Calculated properties

Task: estimate the DFT (PBE) result for Cd3ZnSeS3 in Pmm2.
Answer: density 4.734 g/cm³, mean distance to the nearest neighbour 2.478 Å, lattice constant a 4.153 Å, lattice constant b 8.273 Å, lattice constant c 5.898 Å and mean distance from Se to its 4 nearest neighbours 2.581 Å

Task: estimate the DFT (r2SCAN) result for Zr₂AlSb in Pmn2₁ (remark: doubtful: it includes the strain energy of another functional's geometry).
Answer: energy of formation -0.64 eV/atom

Task: estimate the DFT (r2SCAN) result for a sheet of NbMoSe4 in Pmmn (1 layer).
Answer: work function 5.63 eV

Task: estimate the HSE06@PBE result for the (112̄0) surface plane of ordered AlP₀.₅As₀.₅ in R3m (6.0 Å slab).
Answer: computed band gap 1.01 eV

Q: What does DFT (PBEsol) give for the (11-20) surface of AlBN2 in R3m (4.3 Å film)?
A: The electron affinity is 3.83 eV.

Q: What does BLYP give for Mo₃Si₅C₈ in P3m1?
A: The density of states within about 0.4 eV of the Fermi level is 0.409 states/eV per atom.

Q: What does DFT (r2SCAN) give for a neutral tin monovacancy (next to 4 Sn) in ordered Sn₀.₅Ge₀.₂₅Si₀.₂₅ in P3m1 (32 atoms per supercell)?
A: The mean outward shift of the defect site's first shell of neighbours is -0.491 Å and the largest shift of a host atom is 0.546 Å.

Task: estimate the DFT (PBEsol) result for the (110) surface plane of Pb₃SeTe₂ in I4/mmm (6.3 Å slab).
Answer: electron affinity 3.48 eV

Q: What does PET-OMat-S (machine-learned potential) give for the (110) surface of Ta2VC3 in I4/mmm (4.4 Å film)?
A: The surface energy is 1.41 J/m2.

Task: estimate the rVV10 result for sulfur replacing tellurium (site 3 of 3) in tsumoite (bismuth monotelluride) (substituted fraction x = 1/18).
Answer: computed gap between filled and empty levels 0.065 eV

Q: What does DFT (PBE) give for La₄N₂S₃ in Pnnm?
A: The computed smallest direct gap is 1.724 eV.

Task: estimate the PET-OMAD-S (machine-learned potential) result for MgCdSeS in Cm.
Answer: volume 25.3 Å³/atom

Task: estimate the DFT (r2SCAN) result for Al6P3SbAs2 in Pm.
Answer: energy of formation -0.59 eV/atom

Task: estimate the hybrid DFT (HSE06) result for a (010) film of SrCl₂ (strontium chloride) (approximately 13 Å thick, with F on the outermost Cl sites).
Answer: computed smallest direct gap 6.314 eV

Task: estimate the SevenNet-l3i5 (machine-learned potential) result for a neutral oxygen monovacancy in low cristobalite (silica) (Si-rich case, periodic cell with 24 atoms).
Answer: defect formation energy 1.06 eV

Task: estimate the DFT (PBEsol) result for cadmium replacing indium (site 1 of 3) in ordered In₀.₅Ga₀.₅Te in Pm (Cd doping level: 8.33%).
Answer: lattice constant a 7.283 Å, lattice constant b 4.281 Å, lattice constant c 10.30 Å, mean distance from the doped site to its 6 nearest neighbours 2.989 Å and change in volume per atom -0.333 %

Q: What does SCAN give for ZrSiC2 in R3m?
A: The mean electron mass is 0.50 m_e.

Q: What does DFT (PBE) give for a sheet of NbSSe in P3m1 (layer count 3)?
A: The density of states within about 0.2 eV of the Fermi level is 0.595 states/eV per atom.

Task: estimate the PBE+D3(BJ) result for a sheet of Sb4SeTe5 in P2/m (3 layers) (remark: doubtful: the gap is so narrow that the bands may be inverted).
Answer: mean electron mass 0.09 m_e

Task: estimate the DFT-LDA result for the (112̄0) surface plane of ordered Sc₀.₅Al₀.₅N in R3̄m (4.5 Å slab) (remark: doubtful: it includes the strain energy of another functional's geometry).
Answer: surface energy 3.40 J/m2

Task: estimate the DFT (PBEsol) result for the (101̄1) surface plane of SnGe₂ in P3̄m1 (H-terminated 10.3 Å slab).
Answer: distance between the film's outermost nuclei other than H 7.929 Å and shortest distance between two atoms other than H 2.452 Å

Q: What does MACE-MPA-0+D3(BJ) (machine-learned potential) give for BiSb3Se3Te3 in Cm?
A: The volume is 29.5 Å³/atom.

Task: estimate the DFT (r2SCAN) result for the (110) surface of LiRh2As in Fm-3m (10.3 Å film).
Answer: work function 4.04 eV

Task: estimate the DFT (PBE) result for ordered Hf₀.₅Zr₀.₅N in Pmmn (remark: without LO-TO splitting).
Answer: top optical phonon 630 cm-1

Task: estimate the PET-MAD-S 1.6 (machine-learned potential) result for alpha-germanium telluride in R3m.
Answer: volume 27.8 Å³/atom
Experimentally, GeTe (Fm-3m) has a volume of 27.16 Å³/atom (diffraction).

Task: estimate the hybrid DFT (HSE06) result for a sheet of HfS₂ (hafnium disulfide).
Answer: electron affinity 4.91 eV

Task: estimate the DFT (PBE) result for the (10-10) surface of CaLiAs in P-62m (18.6 Å film).
Answer: ionization energy 2.96 eV

Q: What does SevenNet-0 (machine-learned potential) give for RbNa₃Li₄O₄ in Pm?
A: The energy of formation is -1.43 eV/atom.

Q: What does DFT-LDA give for the (112̄0) surface plane of RhCo in P6̄m2 (9.2 Å slab)?
A: The work function is 4.90 eV.

Q: What does DFT (PBE) give for a neutral antimony-on-indium antisite (next to 1 As and 3 Sb) in In₃Al₂As₂Sb₃ in Cm (30 atoms per supercell) (remark: doubtful)?
A: The net spin moment of the cell is 0.223 μB and the largest spin moment on one atom is 0.041 μB.

Task: estimate the WC result for TiGeSi in Fdd2.
Answer: computed band gap 0.00 eV

Task: estimate the DFT (PBE) result for LaCo3NiZn in P-6m2 (remark: doubtful: it includes the strain energy of another functional's geometry).
Answer: energy of mixing from LaNi4Zn and LaCo4Zn in the P-6m2 structure 15.10 meV/atom